Calculated properties

tetragonal LaLuV2O8 (I-4m2), -0.5% biaxial strain in the (001) plane by PBEsol -> strain energy 0.490 meV/atom, mean in-plane stress (negative in compression) -1.156 GPa
AlB2N3 (P3m1), +2% biaxial strain in the (11-20) plane by r2SCAN -> lowest zone-center optical phonon frequency (negative if imaginary) 247.2 cm^-1, direction-averaged lattice contribution to the thermal conductivity at 300 K 72.98 W/(m·K), κ_lat ⊥ c at 300 K 79.54 W/(m·K), c-axis component of the lattice thermal conductivity tensor at 300 K 59.86 W/(m·K), directionally averaged lattice thermal conductivity at 300 K without isotope scattering 76.69 W/(m·K)
ε-iron monosilicide by HSE06 -> lowest zone-center optical phonon frequency (negative if imaginary) 256.2 cm^-1
hexagonal FeNiP (P-62m), +3.6% shear strain between [11-20] and [0001] by r2SCAN -> avg. NN distance r_NN 2.254 Å, d_min(Ni–first shell) 2.193 Å, longest Ni–X distance (X = first-shell neighbor) 2.305 Å
tetragonal Y3PtNi2 (P4/mmm) by PBEsol -> lowest zone-center optical phonon frequency (negative if imaginary) 57.74 cm^-1
tetragonal NaMgBN2 (I-4m2) by PET-OMAD-S (machine-learned potential) -> ΔH_f -0.7 eV/atom
PtTiCu2 (Cmmm) by PBEsol -> density of electronic states g(E) within roughly 0.2 eV on either side of the Fermi level 0.581 states/eV per atom, mean magnitude of the group velocity on the Fermi surface 3.723 10⁵ m/s, modulus of rigidity (Hill average) 58.87 GPa, E_Hill 159.7 GPa, orientationally averaged unscreened plasma frequency 4.318 eV, direction-averaged ρλ 11.87 10⁻¹⁶ Ω m²
Mg2ZrIn (P4/mmm) by r2SCAN+SOC -> density of electronic states g(E) within roughly 0.2 eV on either side of the Fermi level 0.453 states/eV per atom, mean magnitude of the group velocity on the Fermi surface 4.719 10⁵ m/s
orthorhombic Ta2V2CN3 (Pmm2) by HSE06 (remark: doubtful: the average over energy may be far from the value at the Fermi level itself, and can even change the other way) -> density of electronic states g(E) within roughly 0.2 eV on either side of the Fermi level 0.237 states/eV per atom
monoclinic titanium aluminide (P21/m) by PBEsol (remark: doubtful: it relaxed to a cell whose proportions differ from the given one's by over 8%) -> ΔH_f -0.4 eV/atom [experimental value: TiAl (P4/mmm): formation enthalpy -75 kJ/mol]
monoclinic Mg4ZnCdS6 (C2/m), at 20 GPa by TASK -> calculated smallest direct gap 3.312 eV
hexagonal BaTiAs2 (P63/mmc), +2.4% biaxial strain in the (0001) plane by HSE06 -> lowest zone-center optical phonon frequency (negative if imaginary) 65.28 cm^-1
tetragonal platinum(II) sulfide (P42/mmc), -2.4% biaxial strain in the (110) plane by PBEsol -> average volume per atom 18 Å3/atom [experimental value: unstrained PtS (P42/mmc): volume 18.36 Å³/atom (diffraction)]
monoclinic GaAlB2N4 (Pm) by PBEsol -> m_h* (harmonic average over directions) 0.757 m₀, modulus of rigidity (Hill average) 174.0 GPa, E_Hill 428.2 GPa, Poisson's ratio (Voigt–Reuss–Hill average) 0.231, Vickers hardness (empirical model) 26.27 GPa
rhombohedral Bi6WO12 (R-3), +3% shear strain between [1-100] and [11-20] by SevenNet-0 (machine-learned potential) -> strain energy 1.109 meV/atom, shear stress τ 0.733 GPa
rhombohedral Se4O9 (R-3) by rVV10 -> ΔH_f -0.6 eV/atom
orthorhombic Ge7Sn3 (Imm2) by r2SCAN -> lowest zone-center optical phonon frequency (negative if imaginary) 48.42 cm^-1
rhombohedral LaPt4Al3 (R-3m) by SG4 -> ΔH_f -1.0 eV/atom
cubic Ga3AlN4 (P-43m) by GFN1-xTB (tight binding) -> average volume per atom 13 Å3/atom
CsK2Na2H5 (C2/m) by SevenNet-l3i5 (machine-learned potential) -> ΔH_f -0.2 eV/atom
monoclinic In5Cl2Br3 (C2/m) by r2SCAN (remark: doubtful) -> m_h* (harmonic average over directions) 0.303 m₀
orthorhombic HgCd4SSe4 (Imm2) by PBEsol -> lowest zone-center optical phonon frequency (negative if imaginary) 25.55 cm^-1, direction-averaged lattice contribution to the thermal conductivity at 300 K 2.203 W/(m·K), directionally averaged lattice thermal conductivity at 300 K without isotope scattering 2.225 W/(m·K)
GaAlB3N5 (R3m) by HSE06 -> calculated smallest direct gap 4.819 eV
ZnS (P3m1), +2% biaxial strain in the (10-10) plane, other dimensions held by Stillinger-Weber (force field) -> strain energy 7.569 meV/atom, mean in-plane stress (negative in compression) 2.947 GPa
hexagonal Y2In (P63/mmc) by r2SCAN -> lowest zone-center optical phonon frequency (negative if imaginary) 67.72 cm^-1
Ga2Al3As3Sb2 (Imm2), +3% biaxial strain in the (001) plane by LDA -> calculated smallest direct gap 0.394 eV
hexagonal La2Ag2SbP (P-6m2) by PBEsol -> average volume per atom 24 Å3/atom
CaTaNO2 (P4mm) by PBEsol -> lowest zone-center optical phonon frequency (negative if imaginary) 116.4 cm^-1, relative permittivity ε_r (electronic contribution, averaged over directions) 5.516, direction-averaged n(0) 2.349
trigonal CdSnF6 (P312) by r2SCAN -> average volume per atom 15 Å3/atom [experimental value: CdSnF6 (R-3): volume 15.06 Å³/atom (diffraction)]
Al7As2Sb5 (R3m), -1% uniaxial strain along [11-20] by HSE06 (remark: without LO-TO splitting) -> ω_max(Γ) 371 cm^-1
trigonal In4Ga2As3Sb3 (P3m1), -0.5% uniaxial strain along [1-100] by PET-OMat-S (machine-learned potential) -> average volume per atom 31 Å3/atom
HfSeTe (P3m1) by rev-vdW-DF2 -> density of electronic states g(E) within roughly 0.4 eV on either side of the Fermi level 0.192 states/eV per atom